Task: estimate the MACE-MPA-0+D3(BJ) (machine-learned potential) result for AsSBr [P2₁/m].
Answer: bulk elastic modulus 23 GPa

Q: What does DFT (PBEsol) give for Hg₂CdZnSeS₂Te [Pm]?
A: The average volume per atom is 26.5 A^3/atom.

Task: estimate the rev-vdW-DF2 result for Sc3In2GaN6 [P3m1].
Answer: CBM effective mass 0.21 m_e

Task: estimate the DFT (PBEsol) result for Ba₂TlRbBr₆ [R3].
Answer: formation enthalpy -1.94 eV/atom

Task: estimate the HSE06 hybrid DFT result for CuNiTiSi₂ [I4̄m2].
Answer: near-Fermi-level density of states (DOS, window half-width ≈ 0.2 eV) 0.285 states/eV per atom, polycrystalline shear modulus in the Voigt-Reuss-Hill approximation 69.30 GPa, modulus of elasticity (Hill average) 182.8 GPa, second-order elastic constant C11 210.4 GPa, second-order elastic constant C12 140.5 GPa and second-order elastic constant C13 132.4 GPa

Task: estimate the r2SCAN meta-GGA result for Cu₄CdSrO₆ [Pmm2].
Answer: formation enthalpy -1.18 eV/atom

Task: estimate the DFT (PBEsol) result for Ti₄C₂SbAs [P6̄m2].
Answer: room-temperature resistivity 29.8 μΩ·cm

Task: estimate the HSE06 hybrid DFT result for Ca2AgIn [P4/mmm].
Answer: near-Fermi-level density of states (DOS, window half-width ≈ 0.2 eV) 0.489 states/eV per atom

Q: What does LAK give for AcLaLi₄K₂As₄ [C2/m] (biaxial ε∥ = -0.5%, (001) plane)?
A: The calculated band gap is 1.48 eV.

Q: What does r2SCAN meta-GGA give for scrutinyite-type stannic oxide (remark: without LO-TO splitting)?
A: The highest Γ-point phonon frequency is 744 1/cm.
As measured, SnO2 (rutile, P42/mnm) has a highest zone-centre phonon of 779.5 cm⁻¹ (powder, 80 K, Raman spectroscopy).

Q: What does DFT (PBEsol) give for InPd₅ [P6̄2m]?
A: The room-temperature resistivity is 10.5 μΩ·cm.

Task: estimate the r2SCAN meta-GGA result for Nb3B2 [P4/mbm].
Answer: e-ph resistivity at 300 K (I ∥ ab) 10.99 μΩ·cm, c-axis ρe-ph at 300 K 6.495 μΩ·cm, EPC constant λ 0.209 and conduction-electron mean free path at 300 K 17.57 nm
In experiments on it, the resistivity is 45 μΩ cm (300 K).

Task: estimate the WC result for InLa₂S₄Cl [C2/m].
Answer: direction-averaged hole mass mh (harmonic mean) 0.476 m_e

Q: What does r2SCAN meta-GGA give for ZrHfSr₂O₆ [Pm] (remark: doubtful)?
A: The direction-averaged hole mass mh (harmonic mean) is 3.282 m_e.

Task: estimate the r2SCAN meta-GGA result for Sr₄SbPBr₂ [I4̄m2] (at p = 4 GPa).
Answer: volume strain εV -10.42 %

Q: What does r2SCAN meta-GGA give for Ga₂Cu₂ScMg [P3̄m1]?
A: The out-of-plane (c-axis) ρλ product is 8.360 10⁻¹⁶ Ω m².

Task: estimate the B3PW91 result for NaTaF₆ (sodium hexafluorotantalate) [Fm3̄m].
Answer: lowest optical phonon frequency at Γ (imaginary shown as negative) 28.67 1/cm

Q: What does HSE06 hybrid DFT give for Cs2Cd2SSe2 [C2/m] (+2% biaxial strain in the (100) plane) (remark: without LO-TO splitting)?
A: The highest Γ-point phonon frequency is 326 1/cm.

Task: estimate the r2SCAN meta-GGA result for Al₃Rh₂Ru [P4/mmm].
Answer: lowest optical phonon frequency at Γ (imaginary shown as negative) 122.1 1/cm

Q: What does TASK give for K₃AuO (potassium auride oxide) [Pm3̄m]?
A: The calculated minimum vertical band gap is 1.778 eV.

Task: estimate the PBEsol+DMFT result for Pt₄Ni [C2/m].
Answer: maximum PM-phase persistent d-shell moment 0.447 μB, largest instantaneous d-electron local moment 1.057 μB and quasiparticle mass enhancement 1.359

Task: estimate the DFT-LDA result for GaPdPt₂ [Fmmm].
Answer: near-Fermi-level density of states (DOS, window half-width ≈ 0.2 eV) 0.596 states/eV per atom

Q: What does PET-OMat-S (machine-learned potential) give for PtRhRuW [Pmmm]?
A: The lowest optical phonon frequency at Γ (imaginary shown as negative) is 54.43 1/cm.

Q: What does r²SCAN+D3(BJ)-ATM give for BiLa₃Se₃ [C2/m]?
A: The direction-averaged hole mass mh (harmonic mean) is 0.417 m_e.